[HISS] Sc2 Se4 Sn1 (C2/m): calculated VBM–CBM gap = 0.86 eV
[HISS] Al1 Ga2 N3 (P31m): calculated VBM–CBM gap = 4.81 eV; vs experiment: Al1 Ga2 N3 (alloy, P63mc): band gap 4.09 eV (film, photoluminescence peak)
[evGW0@r²SCAN] Ge1 H1 In1 Sr1 (P3m1): calculated VBM–CBM gap = 0.98 eV
[WC] Al3 P2 Sb1 (I-4m2), lattice fixed to that of Al3P2As: calculated VBM–CBM gap = 0.74 eV
[HSE06] niobium digermanide (I4/mmm), lattice fixed to that of VGe2: calculated VBM–CBM gap = 0.00 eV; vs experiment: unstrained NbGe2 (phase not stated): band gap 0 eV (metallic, no gap)
[PBEsol] Au2 Co1 Sc3 (P4/mmm), lattice fixed to that of Sc3CoPd2: calculated VBM–CBM gap = 0.00 eV
[M11-L] Al1 Zr2 (I4/mcm): calculated VBM–CBM gap = 0.00 eV; vs experiment: Al1 Zr2 (phase not stated): band gap 0 eV (metallic, no gap)
[SCAN+rVV10] Cu1 In1 Ti1 (P6_3/mmc): calculated VBM–CBM gap = 0.00 eV
[r2SCAN] Hf3Zr (Cmmm): calculated VBM–CBM gap = 0.00 eV
[HSE06] Ge2 La2 Sc1 (Immm): calculated VBM–CBM gap = 0.00 eV
[r2SCAN] ordered Sn0.25Si0.75 (Cm), (001) biaxial strain, ε = -1.5%: calculated VBM–CBM gap = 0.38 eV
[ωB97X] RbBa2SbO (P4/mmm), on the lattice of KBa2SbO: calculated VBM–CBM gap = 4.73 eV
[HSEsol] Mn3 V1 (Pm-3m): calculated VBM–CBM gap = 0.00 eV
[r²SCAN50] S1 Se1 Te2 Zn4 (Amm2): calculated VBM–CBM gap = 4.33 eV
[r2SCAN] Ni3 Pd1 (I4/mmm), lattice fixed to that of Pt3Pd: calculated VBM–CBM gap = 0.00 eV
[r²SCAN0] wurtzite ZnTe (P63mc): calculated VBM–CBM gap = 3.26 eV; vs experiment: ZnTe (P63mc): band gap 2.3 eV (nanostructure, micro-photoluminescence of single nanowires at room temperature)